Simulation summary

[r2SCAN meta-GGA] HfSi4Ta (Amm2, no. 38): computed E_gap = 0.0 eV
[DFT-LDA] rutile GeO2 (P4_2/mnm, no. 136), pressure: 7.5 GPa: computed E_gap = 2.1 eV; vs experiment: GeO2 (rutile, P42/mnm) at ambient pressure: band gap = 4.68 eV (10 K, optical absorption)
[DFT-LDA] GeLi2S3 (Cc, no. 9), shear strain of +2.25% between the [001] and [010] directions: computed E_gap = 2.2 eV
[DFT (PBEsol)] Al2GaN3 (P-3m1, no. 164), +1.2% equibiaxial strain in (0001): computed E_gap = 1.9 eV; vs experiment: Al2GaN3 (alloy, P63mc): band gap = 4.87 eV (film, optical transmittance and reflectance)
[vdW-DF-cx] β-Ge3N4 (P6_3/m, no. 176): computed E_gap = 2.1 eV
[HSE06@PBE] F2H2LiY (R3m, no. 160): computed E_gap = 4.9 eV
[PBEsol+SOC] OTl2, two-dimensional crystal, +1.5% in-plane biaxial strain: computed E_gap = 0.9 eV
[PBE0] GeN2OSi (Cm, no. 8), -3.6% biaxial strain parallel to (001), zero out-of-plane strain: computed E_gap = 6.6 eV
[DFT (PBE)] TaZn2 (Fd-3m, no. 227), [111] axis strained uniaxially by -0.5%: computed E_gap = 0.0 eV
[HSE06@PBE] CdK4P2 (R-3m, no. 166), [11-20] axis strained uniaxially by -1.6%: computed E_gap = 1.5 eV
[PBE0] zinc-blende Si0.5Ge0.5 (F-43m, no. 216), +1% equibiaxial strain in (001): computed E_gap = 1.6 eV; vs experiment: Si0.5Ge0.5 (alloy, amorphous): optical gap = 1.43 eV (film, hydrogenated a-Si,Ge:H, about 50 at.% Ge, magnetron sputtered, Tauc plot)
[DFT (PBE)] AlBIn2N4 (Pm, no. 6): computed E_gap = 0.8 eV
[GW (G0W0@PBE)] Al2BiLaO6 (P-3m1, no. 164): computed E_gap = 3.3 eV
[PW91] Pb4SnSe5 (I4/mmm), +1.6% biaxial strain in the (001) plane (remark: doubtful: so small a gap may close between the k-points): computed E_gap = 0.1 eV
[DFT-LDA] CoMo2 (Fm-3m, no. 225), pressure: 4.5 GPa: computed E_gap = 0.0 eV
[DFT-LDA] MoN2O2Re (Pc, no. 7), pressure: 2 GPa: computed E_gap = 0.0 eV
[DFT (PBEsol)] N2SiZn (R3m, no. 160), +2.4% biaxial strain parallel to (0001), zero out-of-plane strain: computed E_gap = 0.4 eV
[r²SCAN+D4] InSb3Te6, two-dimensional crystal: computed E_gap = 0.4 eV
[PBEsol+D3(BJ)] 8H-SZn, -4.5% equibiaxial strain in (0001): computed E_gap = 2.1 eV; vs experiment: unstrained SZn (8H, P63mc): band gap = 3.83 eV
[GLLB-SC] AlGaO3 (Cm, no. 8), -1.5% equibiaxial strain in (001): computed E_gap = 6.0 eV; vs experiment: AlGaO3 (alloy, R-3c): band gap = 6.45 eV (film, XPS energy-loss onset)
[MS2] O6SnSr2Ti (P4/mmm, no. 123): computed E_gap = 3.0 eV
[r2SCAN meta-GGA] Cs2NaLaCl6 (P4/mmm): computed E_gap = 4.3 eV
[WC] AlAu2Sn (P-6m2, no. 187): computed E_gap = 0.0 eV
[DFT (PBE)] C6Si5Sn (P3m1, no. 156), -2.4% biaxial strain parallel to (0001), zero out-of-plane strain: computed E_gap = 0.5 eV
[DFT (PBEsol)] MnO6PdTi2 (R3, no. 146): computed E_gap = 0.0 eV
[HSE06 hybrid DFT] GaGe2SbTe5 (R3m, no. 160): computed E_gap = 0.0 eV
[PBE+rVV10L] CdSb2Sn (P3m1, no. 156), [0001] axis strained uniaxially by +2%: computed E_gap = 0.0 eV
[vdW-DF-cx] Co3Ni3PtW (P-4m2, no. 115): computed E_gap = 0.0 eV
[DFT (PBEsol)] HfNbO4 (P-4m2, no. 115), [100] axis strained uniaxially by -3%: computed E_gap = 0.0 eV
[PBE0] LiScBr4 (Cmmm): computed E_gap = 4.1 eV
[GW (G0W0@PBE)] cubic BiLi3 (Fm-3m, no. 225): computed E_gap = 0.9 eV; vs experiment: band gap = 0.7 eV (thermal gap)
[PBE+D3] CGePbS (P3m1, no. 156), -1.5% equibiaxial strain in (0001) (remark: doubtful: so small a gap may close between the k-points): computed E_gap = 0.0 eV